Simulation summary

| crystal | symmetry | system | theory | remark | result | lab value |
|---|---|---|---|---|---|---|
| Ba4PtSeI2 | P2/m | - | r²SCAN | - | crystallographic density D_x 5.513 g/cc; nearest-neighbor distance averaged over all atoms 3.252 angstrom; a-axis length 8.264 angstrom; length of lattice vector b 4.659 angstrom; length of lattice vector c 8.769 angstrom; conventional unit cell angle β 106.0 ° | - |
| orthorhombic BeSiN₂ | Pna2₁ | +0.75% biaxial strain in the (001) plane | rSCAN | - | hole eff. mass (directional harmonic avg.) 0.736 m_0 | - |
| vanadium selenide V₂Se₃ | R3̄ | - | PET-OMat-S (machine-learned potential) | - | formation energy from the elements -0.7 eV/atom | - |
| C₆H₄ClN₃ | P1̄ | at 1.5 GPa | PET-OMAD-S+D3(BJ) (machine-learned potential) | - | volume per atom 9 Å3/atom | C6H4ClN3 (P-1) at ambient pressure: volume = 10.63 Å³/atom (100 K, diffraction) |
| ZrTeS₂ | Pm | - | HSE06+D3(BJ) | doubtful | calculated energy band gap 0.5 eV | - |
| In₄Sn₄SbAs₃ | P4̄3m | - | AM05 | - | volume per atom 29 Å3/atom | - |
| intermetallic PtAg₃ | P6₃/mmc | started as P63/mmc | PBEsol | - | formation energy from the elements 0.2 eV/atom | - |
| SnPt3S8 | C2/m | - | HSE06 | - | calculated direct band gap 1.852 eV | - |
| intermetallic ZrAgZn₂ | Fm3̄m | - | rSCAN | - | formation energy from the elements -0.2 eV/atom | - |
| Hf7AlC2N2 | Pmm2 | at 16 GPa | r²SCAN | - | distance from Hf to its farthest first-shell neighbor 2.311 angstrom; volume strain ε_V -6.963 % | - |
| lithium lutetium manganese selenide Li₂LuMnSe₄ | P2/m | - | PET-OMat-S (machine-learned potential) | without LO-TO splitting | highest-frequency Γ mode without LO–TO splitting 265 1/cm | - |
| intermetallic NiPtCuAl₃ | Pmm2 | at 7.5 GPa | r²SCAN | - | a-axis length 4.112 angstrom; length of lattice vector b 4.108 angstrom; length of lattice vector c 5.367 angstrom; crystallographic density D_x 7.295 g/cc; nearest-neighbor distance averaged over all atoms 2.417 angstrom; shortest Al nearest-neighbour distance 2.428 angstrom | - |
| NiZrGeAs | P4/nmm | +2.25% shear strain between [110] and [001] | PET-OMat-S (machine-learned potential) | - | ΔE vs. the undeformed cell 2.202 meV atom⁻¹; tangential stress 1.938 GPa | - |
| SnS2 | Fd-3m | - | PBEsol | - | modulus of rigidity (Hill average) 27.09 GPa; Hill-averaged Young's modulus 66.64 GPa; elastic stiffness coefficient c11 66.16 GPa; elastic stiffness coefficient c12 28.65 GPa; elastic stiffness coefficient c44 34.66 GPa | - |
| In₃Ga₅Se₅S₃ | P3m1 | at 2 GPa | LDA | - | calculated energy band gap 0.6 eV | - |
| intermetallic Ru₂Co₂Cu | I4mm | - | PET-OMat-S (machine-learned potential) | - | elastic stiffness coefficient c44 143.8 GPa; isotropic Poisson ratio (VRH) 0.275; longitudinal acoustic velocity (polycrystalline average) 5.686 km/s; shear sound speed (polycrystalline) 3.166 km/s; Θ_D (elastic) 456.1 K | - |
| intermetallic W₅Mo₇ | P2/m | -1% biaxial strain in the (001) plane | EAM (force field) | - | volume per atom 16 Å3/atom | - |
| BeSnPSb | Cc | - | r²SCAN | - | K_0 64 GPa | - |
| UAsSe | P4/nmm | - | r2SCAN+SOC | - | near-Fermi-level density of states (DOS, window half-width ≈ 0.2 eV) 0.827 states/eV per atom; max. atomic spin moment m_s 2.279 μB; largest magnitude of the atomic orbital moment μ_L 1.301 μB | ordered moment = 1.5 μB (ZrSiS type, for U) |
| CuAgC4N6 | Amm2 | -1% biaxial strain in the (001) plane | HSE06 | - | calculated direct band gap 3.850 eV | - |
| calcium cobalt platinum silicide CaCoPtSi₂ | I4̄m2 | - | LDA | - | near-Fermi-level density of states (DOS, window half-width ≈ 0.2 eV) 0.609 states/eV per atom; electron spin polarization in an energy window around E_F 2.24 %; max. atomic spin moment m_s 0.383 μB | - |
| calcium manganese iron oxide Ca₃Mn₂FeO₉ | P3m1 | - | PBEsol | - | formation energy from the elements -2.2 eV/atom | - |
| thallium lead iodide TlPbI₃ | Cmcm | +1.2% biaxial strain in the (001) plane | r²SCAN | - | ΔE vs. the undeformed cell 1.101 meV atom⁻¹; average in-plane stress (tensile positive) 0.352 GPa | - |
| β-NiAl | - | - | HSE06 | - | near-Fermi-level density of states (DOS, window half-width ≈ 0.2 eV) 0.287 states/eV per atom; average Fermi velocity 10.62 10⁵ m/s | - |